Calculated properties

[PBEsol] Fe2CoNi4 [Imm2]: volume = 11 Å³/atom
[LDA] FeIr3 [I4/mmm, #139]: N(E) within ~0.2 eV of EF = 1.243 states/eV per atom, ⟨vF⟩ = 3.714 10⁵ m/s, degree of spin polarisation around EF = 2.52 %, maximum site-projected spin moment = 2.092 Bohr magnetons
[MACE-MPA-0 (machine-learned potential)] Ba3Pb2Si2Zn2 [Cm, #8] (remark: without LO-TO splitting): highest Γ-point phonon frequency = 275 cm⁻¹
[HISS] LaMnO6Sb [P312, #149], +1% equibiaxial strain in (0001): calculated band-gap energy = 4.7 eV
[MS-PBEl] Ge2MnRuY [I-4m2, #119] (remark: doubtful: it includes the strain energy of another functional's geometry): formation energy = -0.7 eV per atom
[PET-OMat-S (machine-learned potential)] NiRuSi3Ti [R3m, #160]: lowest ω_opt(Γ) (< 0 if imaginary) = 121.0 cm⁻¹
[MGGAC] AlC3Cr2Ta2 [P63/mmc, #194]: total magnetic moment per atom = 0.4 μ_B/atom
[r2SCAN] LaLuO3 (lanthanum lutetium oxide) [P3m1, #156], +0.8% equibiaxial strain in (11-20): calculated minimum direct energy gap = 4.845 eV [measured: LaLuO3 (Pnma): optical gap 5.6 eV (at an unstated temperature, on a single crystal)]
[G0W0+BSE] K2MnGeF6 [R-3], +2% biaxial strain in the (0001) plane: EB of the lowest-lying direct exciton = 1.786 eV, lowest bright exciton energy = 4.776 eV, n at 589 nm including e–h interaction = 1.585
[LDA] Co2In3Mn [P4/mmm, #123]: N(E) within ~0.2 eV of EF = 0.868 states/eV per atom, degree of spin polarisation around EF = -31.39 %, maximum site-projected spin moment = 3.625 Bohr magnetons
[LDA] B2CoNi [Pmc21, #26]: volume = 8 Å³/atom
[MS-B86bl] Al3CrO8Zn2 [R-3m, #166] (remark: doubtful: it includes the strain energy of another functional's geometry): formation energy = -2.4 eV per atom
[HSE06] AgGaLa2 [Fm-3m, #225], lattice parameters set to La2AgSi values: calculated band-gap energy = 0.0 eV
[PBEsol] Bi2SbS4 [Imma], -2% uniaxial strain along [100]: N(E) within ~0.4 eV of EF = 0.312 states/eV per atom, strain energy = 0.294 meV per atom, uniaxial stress σ (positive in tension) = -0.302 GPa
[vdW-DF2] CuGe4La2Rh [Amm2, #38]: N(E) within ~0.2 eV of EF = 0.406 states/eV per atom
[HSE06] Sn2CrTe2F2 [P-4m2], +4.5% biaxial strain in the (001) plane (remark: not the ground state): total magnetic moment per atom = 0.0 μ_B/atom
[B3LYP] C7H10Se5 [P1, #1]: calculated minimum direct energy gap = 2.862 eV
[PBEsol] ErV2 [P6/mmm, #191] (remark: doubtful): N(E) within ~0.2 eV of EF = 2.194 states/eV per atom
[r2SCAN+rVV10] F2MnS6 [C2/m, #12]: formation energy = -0.9 eV per atom
[LDA] CO2 (carbon dioxide) [P42/mnm, #136], 8 GPa: volume = 9 Å³/atom [measured: CO2 (Pa-3) at ambient pressure: volume 14.82 Å³/atom (150 K, diffraction)]
[PBEsol+DMFT] Ag2Co2GaSb [P-6m2, #187]: largest persistent d-electron local moment in the paramagnet = 0.361 Bohr magnetons, maximum instantaneous local moment of a d shell = 1.408 Bohr magnetons, quasiparticle mass renormalization = 1.579
[MACE-MPA-0 (machine-learned potential)] AsC2GaMn4 [P-6m2, #187] (remark: without LO-TO splitting): highest Γ-point phonon frequency = 444 cm⁻¹
[r2SCAN] AcCoO6Ru [P312, #149]: volume = 13 Å³/atom
[PET-MAD-S 1.6 (machine-learned potential)] Al6ScY [P4/mmm, #123] (remark: without LO-TO splitting): highest Γ-point phonon frequency = 319 cm⁻¹
[PBEsol] Ni3Pt5Si4 [C2, #5]: N(E) within ~0.4 eV of EF = 0.376 states/eV per atom, Voigt–Reuss–Hill shear modulus = 64.10 GPa, isotropic Young's modulus in the Voigt–Reuss–Hill (VRH) scheme = 174.7 GPa, energy relative to the I-42m ordering with 75% unlike pairs = 17.79 meV per atom, Poisson's ratio (Voigt–Reuss–Hill average) = 0.363, longitudinal wave velocity of the polycrystalline aggregate = 4.907 km s⁻¹
[PBEsol] GeNbRu [P-6m2, #187]: lowest ω_opt(Γ) (< 0 if imaginary) = 116.3 cm⁻¹
[GW (G₀W₀@r2SCAN)] AlNbO4 (aluminum niobate) [P21212, #18], -0.5% equibiaxial strain in (100): calculated minimum direct energy gap = 4.214 eV
[PBEsol] CrC (chromium monocarbide) [I41/amd, #141], lattice parameters set to CrB values (remark: doubtful: a control may not isolate what it is meant to, or may not be quite as described): total magnetic moment per atom = 0.1 μ_B/atom
[revTPSS] F8SnSr2 [C2/m, #12]: formation energy = -3.3 eV per atom
[vdW-DF-cx] LaCoGe [P4/nmm], spins alternating (110) planes: calculated band-gap energy = 0.0 eV
[SG4] Al2NbRhRu2 [P4mm, #99]: volume = 14 Å³/atom
[HSE06] Cu2HPS4 [P1, #1] (remark: doubtful: it includes the strain energy of another functional's geometry): formation energy = -0.3 eV per atom